Computed values

tetragonal PTO (P4mm, no. 99), -0.8% [001] uniaxial strain by PBE0 -> computed band gap 3.9 eV
Nd2Zn3Tl3 (Pmmm, no. 47) by DFT-PBE -> computed band gap 0.0 eV
A-type lanthana, under biaxial strain of +3% in the (0001) plane by PBE+SOC -> computed band gap 3.6 eV [lab value: unstrained La2O3 (P-3m1): band gap = 6.0 eV]
GaAl3O6 (Cm, no. 8), under biaxial strain of +2% in the (100) plane by DFT (LDA) -> computed band gap 3.3 eV [lab value: GaAl3O6 (alloy, R-3c): band gap = 7.88 eV (film, XPS energy-loss onset)]
GeSiO4 (I-4m2, no. 119), using the SnSiO4 cell parameters by DFT (LDA) -> computed band gap 1.7 eV
alpha-quartz-type beryllium fluoride, under biaxial strain of +0.75% in the (0001) plane by GW (G₀W₀@PBE) -> computed band gap 12.9 eV
tetragonal SiS2 (I-42d) by HSE06@PBE -> computed band gap 3.8 eV
LiBiF4 (R-3m, no. 166) by HSE06@PBE -> computed band gap 5.8 eV
W4S5Se3 (P3m1, no. 156), under biaxial strain of -0.5% in the (0001) plane by PBE0@PBE -> computed band gap 1.8 eV
CaAl2Si2 (P-3m1, no. 164), ε_biax = +3% in the (0001) plane, all other strains zero by DFT-PBEsol -> computed band gap 0.0 eV [lab value: unstrained CaAl2Si2 (CaAl2Si2 type, P-3m1): band gap = 0 eV (a metal, no gap)]
SnSi2O6 (C222, no. 21) by HSE06@PBE -> computed band gap 5.0 eV
BaTaO3 (Pm-3m, no. 221), under biaxial strain of +1% in the (111) plane by DFT (LDA) -> computed band gap 0.0 eV
t-zirconium dioxide, under biaxial strain of -2.4% in the (001) plane by DFT-HSE06 -> computed band gap 5.9 eV [lab value: unstrained ZrO2 (tetragonal, P42/nmc): band gap = 5.8 eV]
W3NbS4Te4 (Pm) by DFT (LDA) -> computed band gap 0.0 eV
Zn4S3Te (Cm, no. 8) by HSE06@PBE -> computed band gap 1.7 eV
Nb2CO2, sheet, +1% biaxial strain in its plane by DFT-PBEsol -> computed band gap 0.0 eV
TaNb2Bi3 (Cm, no. 8) by optB86b-vdW -> computed band gap 0.0 eV
MgSn5O6 (Cm, no. 8), at 6 GPa by PBE+D3(BJ) -> computed band gap 0.2 eV
W2Mo2S7Se (P3m1, no. 156), under biaxial strain of -1% in the (0001) plane by vdW-DF-cx -> computed band gap 0.8 eV
SrPbHf2O6 (I-42m, no. 121) by DFT-PBEsol -> computed band gap 3.4 eV
Ta2PdS6 (C2/m) by rev-vdW-DF2 -> computed band gap 0.0 eV [lab value: Ta2PdS6 (C2/m): band gap = 0.82 eV (nanostructure, 3 layers)]
Ge3Si (P-4m2, no. 115) by LDA+SOC -> computed band gap 0.3 eV
Ba2LaNbO6 (C2/m, no. 12) by GW (G₀W₀@PBE) -> computed band gap 4.5 eV
InGaSe2 (P63mc), -1.5% biaxial strain in the (0001) plane by HSE06@PBE -> computed band gap 1.4 eV
HgZnS2 (Cm), -0.75% biaxial strain in the (010) plane by PBE0@PBE -> computed band gap 2.2 eV
InSc4N5 (I4/m, no. 87) by DFT-HSE06 -> computed band gap 2.0 eV
WSTe (P-3m1, no. 164), under biaxial strain of -2.25% in the (0001) plane by PBE0 -> computed band gap 1.4 eV
PbSnO2, 2D sheet, uniaxially strained in-plane by +2%, normal to a shortest lattice vector by DFT-HSE06 -> computed band gap 3.2 eV
chalcopyrite InGaP2, under biaxial strain of -1.5% in the (001) plane by DFT-PBEsol -> computed band gap 1.2 eV [lab value: unstrained In0.5Ga0.5P (alloy): band gap = 1.99 eV (13 K, direct)]
WMoO6 (Pm, no. 6), ε_biax = +3% in the (001) plane, all other strains zero by PBE0@PBE -> computed band gap 4.1 eV
SnZnTeSe (R3m, no. 160) by DFT-PBE -> computed band gap 0.2 eV
Ba4Zr3SnO12 (P4/mmm), -2% biaxial strain in the (001) plane by DFT-PBEsol -> computed band gap 3.0 eV